DFT results

Within PBE, PtNi3Ge2Si2 (Pm) (-0.5% biaxial strain in the (001) plane) is found to have an a of 5.364 Å, a unit-cell parameter b of 3.476 Å, a c lattice constant of 5.898 Å, a crystal density of 8.647 g cm⁻³, a mean nearest-neighbour distance of 2.352 Å and a minimum first-shell distance around Si of 2.258 Å. Experiment gives unstrained HfSe2 (1T, P-3m1) a = 3.76 Å (single crystal, 20 K, electron diffraction in EELS spectrometer). Experiment gives unstrained HfSe2 (P-3m1) a density of 7.46 g/cm³. Within PBE+D3(BJ), 1T-HfSe2 (+0.5% biaxial strain in the (0001) plane) is found to have an a of 3.734 Å, a c lattice constant of 6.054 Å, a crystal density of 7.641 g cm⁻³, a mean nearest-neighbour distance of 2.673 Å, a minimum first-shell distance around Hf of 2.673 Å and a distance from hafnium to the furthest atom in its first coordination sphere of 2.673 Å. Within PBEsol, MnFe3 (P4/mmm) is found to have an a of 2.766 Å, a c lattice constant of 5.619 Å, a crystal density of 8.593 g cm⁻³ and a mean nearest-neighbour distance of 2.406 Å. WGeSi (Cm) (+2.4% uniaxial strain along [100]) was studied in PBEsol, where its a equals 12.50 Å, its unit-cell parameter b equals 4.592 Å, its c lattice constant equals 4.603 Å, its crystal density equals 10.94 g cm⁻³, its mean nearest-neighbour distance equals 2.629 Å and its minimum first-shell distance around Ge equals 2.641 Å. Within PBEsol, Nb5C2N3 (R-3m) (+2.4% biaxial strain in the (0001) plane) is found to have an a of 3.187 Å, a c lattice constant of 37.49 Å, a crystal density of 8.015 g cm⁻³, a mean nearest-neighbour distance of 2.208 Å, a minimum first-shell distance around C of 2.199 Å and a distance from carbon to the furthest atom in its first coordination sphere of 2.200 Å. TaNb5As2P4 (Imm2) (+0.5% uniaxial strain along [001]) was studied in PBEsol, where its a equals 3.335 Å, its unit-cell parameter b equals 3.366 Å, its c lattice constant equals 34.41 Å, its crystal density equals 7.903 g cm⁻³, its mean nearest-neighbour distance equals 2.532 Å and its minimum first-shell distance around Ta equals 2.524 Å. InAl3O6 (C2/m) was studied in PBEsol (remark: doubtful), where its a equals 10.72 Å, its c lattice constant equals 6.623 Å and its lattice parameter β (conventional cell) equals 108.0 °. When NbCd3 (Pm-3m) is measured, a = 4.215 Å (ordered Cu3Au type). Within PBEsol, NbCd3 (Pm-3m) is found to have an a of 4.226 Å, a crystal density of 9.467 g cm⁻³ and a mean nearest-neighbour distance of 2.988 Å. Within PBEsol, In2GeHfO7 (Cm) (-3% biaxial strain in the (001) plane) is found to have an a of 6.480 Å, a unit-cell parameter b of 8.642 Å, a c lattice constant of 5.423 Å, a crystal density of 6.569 g cm⁻³, a mean nearest-neighbour distance of 1.881 Å and a minimum first-shell distance around Ge of 1.717 Å. As measured, TiAl (tetragonal P4/mmm) has a = 2.826, c = 4.074 Å (phase in multiphase Dy-doped Ti-Al alloy, XRD Rietveld refinement). As measured, TiAl (γ, tetragonal, P4/mmm) has a density of 3.84 g/cm³. Within PBEsol, γ-TiAl (P4/mmm) is found to have an a of 2.796 Å, a c lattice constant of 4.042 Å, a crystal density of 3.935 g cm⁻³, a mean nearest-neighbour distance of 2.796 Å, a minimum first-shell distance around Al of 2.796 Å and a distance from aluminum to the furthest atom in its first coordination sphere of 2.827 Å. Within rev-vdW-DF2, WTiSe2Te2 (P-6m2) is found to have an a of 3.521 Å, a c lattice constant of 13.21 Å, a crystal density of 7.554 g cm⁻³, a mean nearest-neighbour distance of 2.662 Å, a minimum first-shell distance around Ti of 2.585 Å and a distance from titanium to the furthest atom in its first coordination sphere of 2.585 Å. KSbO3 (Pnma) (+2.4% biaxial strain in the (100) plane) was studied in PBEsol, where its a equals 5.559 Å, its unit-cell parameter b equals 8.156 Å, its c lattice constant equals 5.776 Å, its crystal density equals 5.297 g cm⁻³, its mean nearest-neighbour distance equals 2.155 Å and its minimum first-shell distance around Sb equals 2.007 Å. Sb2As2Se3Te3 (Pm) (+1.2% uniaxial strain along [100]) was studied in PBE+D3(BJ), where its a equals 11.55 Å, its unit-cell parameter b equals 3.979 Å, its c lattice constant equals 12.01 Å, its crystal density equals 6.096 g cm⁻³, its mean nearest-neighbour distance equals 2.676 Å and its minimum first-shell distance around Te equals 2.630 Å. Experiment gives unstrained CaZrO3 (perovskite type, Pnma) a density of 4.621 g/cm³ (X-ray cell volume). CaZrO3 (Cm) (-0.8% biaxial strain in the (010) plane) was studied in r2SCAN, where its a equals 13.98 Å, its unit-cell parameter b equals 3.382 Å, its c lattice constant equals 8.387 Å, its crystal density equals 4.586 g cm⁻³, its mean nearest-neighbour distance equals 2.091 Å and its minimum first-shell distance around Zr equals 1.946 Å. Within LDA, Cd2Zn3S3Se2 (R3m) (+0.8% biaxial strain in the (0001) plane) is found to have an a of 3.981 Å, a c lattice constant of 48.53 Å, a crystal density of 5.048 g cm⁻³, a mean nearest-neighbour distance of 2.404 Å, a minimum first-shell distance around Zn of 2.288 Å and a distance from zinc to the furthest atom in its first coordination sphere of 2.431 Å. Within r2SCAN, TaNb3N4 (C2/m) (at 5 GPa) is found to have an a of 10.27 Å, a unit-cell parameter b of 3.082 Å, a c lattice constant of 5.445 Å, a crystal density of 10.07 g cm⁻³, a mean nearest-neighbour distance of 2.143 Å and a minimum first-shell distance around Nb of 2.188 Å. Within r2SCAN, Ga2AsBi (P-4m2) (at 0.5 GPa) is found to have an a of 5.257 Å, a c lattice constant of 3.254 Å, a crystal density of 7.819 g cm⁻³, a mean nearest-neighbour distance of 2.720 Å, a minimum first-shell distance around Bi of 2.879 Å and a distance from bismuth to the furthest atom in its first coordination sphere of 3.352 Å. Within PBE, TiNb3Ru4 (P4/mmm) (-2.4% biaxial strain in the (001) plane) is found to have an a of 6.209 Å, a c lattice constant of 3.240 Å, a crystal density of 9.718 g cm⁻³, a mean nearest-neighbour distance of 2.706 Å, a minimum first-shell distance around Nb of 2.729 Å and a distance from niobium to the furthest atom in its first coordination sphere of 3.240 Å. Within PBE, GeTiO3 (Amm2) (at 16 GPa) is found to have an a of 3.711 Å, a unit-cell parameter b of 5.424 Å, a c lattice constant of 5.533 Å, a crystal density of 5.025 g cm⁻³, a mean nearest-neighbour distance of 1.851 Å and a minimum first-shell distance around Ge of 1.939 Å. Hf2ZrNbN4 (P2/m) (+1.2% biaxial strain in the (001) plane) was studied in PBE, where its a equals 5.596 Å, its unit-cell parameter b equals 3.230 Å, its c lattice constant equals 5.520 Å, its crystal density equals 10.56 g cm⁻³, its mean nearest-neighbour distance equals 2.255 Å and its minimum first-shell distance around Hf equals 2.237 Å. Within r2SCAN, GeC5Si2 (Cm) (+2% uniaxial strain along [100]) is found to have an a of 10.06 Å, a unit-cell parameter b of 2.988 Å, a c lattice constant of 5.210 Å, a crystal density of 4.063 g cm⁻³, a mean nearest-neighbour distance of 1.752 Å and a minimum first-shell distance around C of 1.586 Å. Within r2SCAN, Pd6GeBi (R-3m) (+3% biaxial strain in the (0001) plane) is found to have an a of 4.644 Å, a c lattice constant of 21.54 Å, a crystal density of 11.39 g cm⁻³, a mean nearest-neighbour distance of 2.596 Å, a minimum first-shell distance around Bi of 2.843 Å and a distance from bismuth to the furthest atom in its first coordination sphere of 3.157 Å. Within PBE+U, TmEu2Zn4Ge4 (Immm) is found to have an a of 4.549 Å, a unit-cell parameter b of 6.813 Å and a c lattice constant of 14.56 Å. BaAl2HfO6 (P4/mmm) was studied in PBE, where its a equals 3.771 Å, its c lattice constant equals 7.519 Å, its crystal density equals 7.234 g cm⁻³ and its mean nearest-neighbour distance equals 2.011 Å.